Calculated properties

When a neutral H interstitial (H_i) in hexagonal BaCuP (space group P63/mmc, hexagonal) (24-atom supercell, referenced to the pure elements) is calculated with RPBE (remark: doubtful: it includes the strain energy of another functional's geometry), the defect formation enthalpy ΔHf is 0.21 eV.
We ran HSE06@PBE on a freestanding sheet of CdI2-type hafnium disulfide (3 monolayers) and found that its calculated energy band gap is 2.03 eV. In experiments on bulk HfS2 (P-3m1), the band gap is 1.96 eV.
We ran DFT (PBEsol) on As replacing Si (As_Si) in fluorite-type cobalt disilicide (space group Fm-3m, cubic) (1 in every 16 substituted) (remark: doubtful: it includes the strain energy of another functional's geometry) and found that its substitutional energy is 0.79 eV.
When monoclinic GeSiN2O (010) (space group Cc, monoclinic) (slab thickness = 11.3 Å) is calculated with DFT-LDA, the ionisation energy is 6.72 eV.
We ran HSEsol on a freestanding sheet of hexagonal SnSSe (space group P63mc, hexagonal) (4 monolayers) (remark: doubtful) and found that its CBM depth below vacuum is 5.83 eV.
When O substituting for N (next to 5 Sc and 1 Y) in YSc2N3 (space group I4/mmm) (1 in 15) is calculated with DFT (r2SCAN), the substitutional energy is -3.05 eV.
When a neutral Cd vacancy (V_Cd) (next to 10 Cd and 2 Sn) in rhombohedral Cd5Sn (space group R32, rhombohedral) (supercell size: 24 atoms) is calculated with DFT (PBEsol), the mean radial shift ⟨Δr⟩ of the defect's first neighbours (negative if inward) is -0.093 Å and the largest displacement magnitude among host-lattice atoms is 0.316 Å.
When the (10-10) surface of SnGe (space group P63mc) (3.7 Å film, hydrogen-capped) is calculated with DFT (PBE) (remark: doubtful: it includes the strain energy of another functional's geometry), the surface energy referenced to the bulk and molecular H2 is 0.358 J/m².
When monoclinic AgNaTiO3 (space group C2/c, monoclinic) is calculated with AM05, the average volume per atom is 13.4 Å^3/atom.
When rhombohedral TlSbPBr (11-20) (space group R3m, rhombohedral) (slab thickness = 7.9 Å) is calculated with DFT-LDA, the ionisation energy is 4.47 eV.
When F substituting for O in NaNbO3 (space group R3c) (1 in 18) is calculated with DFT (PBE), the lattice constant a is 5.606 Å, the c is 13.73 Å, the mean nearest-neighbor distance dNN of the dopant site is 2.264 Å and the change in cell volume per atom is -0.251 %.
When cubic antiperovskite Ba3NAs is calculated with WC, the average volume per atom is 30.9 Å^3/atom.
We ran MACE-MPA-0 (machine-learned potential) on Bi substituting for Te in a sheet of Hf3S2Se2Te2 (1 in 6) and found that its substitutional energy is 1.57 eV.
We ran DFT (PBEsol) on hexagonal AlCu (space group P-6m2, hexagonal) and found that its ΔHf is -0.13 eV/atom. In the lab, AlCu (C2/m) shows a formation enthalpy of -9.5 kcal/mol (298 K).
We ran DFT (PBEsol) on monoclinic Cu3Al (010) (space group P21/m, monoclinic) (slab thickness = 5.4 Å) (remark: doubtful) and found that its N(E) within ~0.2 eV of EF is 0.322 states/eV per atom.
When rhombohedral Ti2CN (10-10) (space group R-3m, rhombohedral) (slab thickness = 5.2 Å) is calculated with DFT (PBE), the N(E) within ~0.2 eV of EF is 0.665 states/eV per atom.
When Br substituting for Cl (site 2 of 2) in Mg4AsCl5 (space group P31m) (1 in 15) is calculated with DFT (PBE) (remark: doubtful: it includes the strain energy of another functional's geometry), the substitutional energy is 0.54 eV.
When a freestanding sheet of silicon phosphide (SiP) is calculated with LAK, the CBM depth below vacuum is 3.73 eV.
We ran DFT (PBEsol) on Si replacing In (Si_In) in rhombohedral ordered In0.5Al0.5N (space group R3m, rhombohedral) (1 in every 7 substituted) and found that its substitutional energy is -2.56 eV.
We ran rSCAN on a neutral Ta vacancy (V_Ta) (site 1 of 3) in tetragonal Ta3Al5 (space group P4/mmm, tetragonal) (Ta-rich environment, 32 atoms per supercell) (remark: doubtful: it includes the strain energy of another functional's geometry) and found that its defect formation enthalpy ΔHf is 2.14 eV.
When hexagonal close-packed aluminum (0001) (slab thickness = 9.4 Å) is calculated with PET-MAD-S 1.6 (machine-learned potential), the surface energy γ is 0.93 J/m². Experimentally, Al (fcc, Fm-3m) has a mean surface energy of 1.1 J/m².
When monoclinic ordered AlP0.375As0.625 (space group Cm, monoclinic) is calculated with PBEsol0, the calculated largest Eg near the Fermi energy is 2.731 eV and the calculated highest occupied to lowest unoccupied eigenvalue gap is 2.731 eV.
When a sheet of YOI (space group P4/nmm) (1 layer) is calculated with DFT (PBEsol), the ionisation energy is 6.28 eV.
We ran DFT (PBEsol) on orthorhombic GaAlO3 (100) (space group Pmn21, orthorhombic) (slab thickness = 10.7 Å) (remark: doubtful: the cells may differ in a second way, such as a distortion that only some of them made, so their differences needn't come from the stated change) and found that its calculated lowest direct bandgap is 2.535 eV. Measurements on GaAlO3 (alloy, R-3c) find a band gap of 6.45 eV (film, XPS energy-loss onset).
When a neutral Nb antisite on the Ti site (Nb_Ti) (site 2 of 2) in rhombohedral Ti4NbN5 (space group R-3m, rhombohedral) (40-atom supercell, referenced to the pure elements) is calculated with DFT (PBEsol), the defect formation enthalpy ΔHf is 1.45 eV.
We ran optB86b-vdW on B-tantalum pentoxide (001) (slab thickness = 8.0 Å) (remark: doubtful: it includes the strain energy of another functional's geometry) and found that its surface energy γ is 1.83 J/m².
We ran PBE+D3(BJ) on a freestanding sheet of monoclinic ordered Sn0.5Ge0.5Se2 (space group P2/m, monoclinic) (1L nanosheet) and found that its energy of cleavage is 0.38 J/m².
We ran PBE+D3(BJ) on Al replacing W (Al_W) (next to 3 S and 3 Se) in monoclinic NbW2S4Se2 (space group Cm, monoclinic) (25% Al substitution) and found that its lattice constant a is 12.24 Å, its lattice constant b is 3.268 Å, its c is 9.727 Å, its mean dopant-site bond length (CN = 6) is 2.504 Å and its change in cell volume per atom is 2.195 %.
When a neutral Te antisite on the S site (Te_S) in a sheet of Ga6Te3SeS2 (supercell size: 36 atoms) is calculated with PW91 (remark: doubtful), the CBM depth below vacuum is 3.90 eV.
We ran r2SCAN+D3(BJ) on a freestanding sheet of hexagonal gallium telluride (1L nanosheet) and found that its ionisation energy is 5.58 eV. As measured, GaTe (C2/m) has an ionisation energy of 4.95 eV.
When β-silicon nitride (0001) (slab thickness = 7.3 Å) is calculated with PBE+D3 (remark: doubtful: it includes the strain energy of another functional's geometry), the surface energy γ is 2.92 J/m². In experiments on Si3N4 (phase not stated), the mean surface energy is 1.8 J/m² (clean powder surface).
When trigonal MgZn2Se3 (11-20) (space group P3m1, trigonal) (slab thickness = 8.1 Å) is calculated with DFT (r2SCAN), the avg. NN distance rNN is 2.423 Å, the z_max − z_min of the slab's atomic positions is 6.668 Å and the minimum atomic pair distance r_min is 2.381 Å.